In the lab, ZnCO3 (R-3c) shows a highest zone-centre phonon of 1408 cm⁻¹ (powder, Raman). smithsonite (ZnCO$_{3}$) (R$\bar{3}$c, no. 167) was studied in PBE (remark: without LO-TO splitting), where its highest Γ-point phonon frequency equals 1370 cm-1.
Within PET-OMat-S (machine-learned potential), CoPtNiAl (Pmmm) (remark: without LO-TO splitting) is found to have a highest Γ-point phonon frequency of 306 cm-1.
As measured, InN (F-43m) has a highest zone-centre phonon of 457 cm⁻¹ (film, Raman scattering). rock-salt InN (on the lattice of ScN) was studied in PBE (remark: without LO-TO splitting), where its highest Γ-point phonon frequency equals 374 cm-1.
Ni$_{6}$PtFe (Fm$\bar{3}$m, no. 225) was studied in PBEsol (remark: without LO-TO splitting), where its highest Γ-point phonon frequency equals 300 cm-1.